{"compound": "yttrium aluminum gallium nitride YAlGa2N4", "space_group": "I-4", "system": "+1.6% uniaxial strain along [001], other dimensions held", "method": "HSE06@PBE", "calculated minimum direct band gap [eV]": 3.602}
{"compound": "ZrTi3Si4", "space_group": "Pm", "system": "+1% biaxial strain in the (001) plane", "method": "r²SCAN", "distance from titanium to the furthest atom in its first coordination sphere [angstrom]": 2.843, "(001) out-of-plane strain [%]": -0.810}
{"compound": "Ba2FeNbO6", "space_group": "P4/mmm", "system": "-1.6% biaxial strain in the (110) plane", "method": "GGA-PBEsol", "DOS within ~0.2 eV of EF [states/eV per atom]": 0.266, "spin polarization P close to the Fermi level [%]": -36.55, "maximum atom-resolved spin moment [μB]": 3.175, "strain energy Es [meV atom⁻¹]": 5.932, "mean in-plane stress σ∥ (positive = tensile) [GPa]": -4.326}
{"compound": "FeCo2Ni intermetallic", "space_group": "P4/mmm", "system": "+2.4% biaxial strain in the (001) plane", "method": "EAM (force field)", "average volume per atom [Å3/atom]": 11}
{"compound": "zinc blende gallium(III) arsenide", "system": "+3% biaxial strain in the (001) plane, other dimensions held", "method": "r²SCAN", "⟨dNN⟩ [angstrom]": 2.503, "minimum first-shell distance around Ga [angstrom]": 2.503, "distance from gallium to the furthest atom in its first coordination sphere [angstrom]": 2.503}
{"compound": "LiLaW2O8", "space_group": "I-4", "method": "HSE06@PBE", "calculated Eg [eV]": 5.9}
{"compound": "K2NiF4-type SRO214", "system": "+0.8% biaxial strain in the (001) plane", "method": "GGA-PBE", "(001) out-of-plane strain [%]": -0.570}
{"compound": "Au2Se2Te", "system": "sheet", "method": "GGA-PBE", "calculated Eg [eV]": 0.0}
{"compound": "YScGaN3", "space_group": "Cm", "method": "GGA-PBEsol", "average volume per atom [Å3/atom]": 12}
{"compound": "3R-MoSSe", "space_group": "R3m", "system": "+2% biaxial strain in the (0001) plane", "method": "GFN1-xTB (tight binding)", "remark": "doubtful: it relaxed to a cell whose proportions differ from the given one's by over 8%", "calculated Eg [eV]": 0.8, "experimental value": "MoSSe (P3m1): optical gap = 1.78 eV (film, 1 layer, 0 K, photoluminescence of the neutral exciton)"}
{"compound": "hafnium vanadium nitride HfVN2", "space_group": "P4/mmm", "system": "on the lattice of HfNbN2", "method": "GGA-PBE", "net magnetization [μB/atom]": 0.5}
{"compound": "Ca2AuAs", "space_group": "Fm-3m", "system": "+3% biaxial strain in the (110) plane, other dimensions held", "method": "HSE", "calculated minimum direct band gap [eV]": 0.303}
{"compound": "L11 CuPt", "system": "on the lattice of NiPt", "method": "DFT-LDA", "mean magnitude of the group velocity on the Fermi surface [10⁵ m/s]": 7.723}
{"compound": "rutile magnesium difluoride", "method": "r²SCAN", "average volume per atom [Å3/atom]": 11, "experimental value": "volume = 10.73 Å³/atom (diffraction)"}
{"compound": "dolomite-type BaB2TiO6", "space_group": "R-3", "system": "+1% uniaxial strain along [0001]", "method": "GGA-PBEsol", "remark": "without LO-TO splitting", "highest-frequency Γ mode without LO–TO splitting [cm-1]": 1216}
{"compound": "Li2TiWO6", "space_group": "R3", "method": "GGA-PBEsol", "static dielectric constant ε0": 22}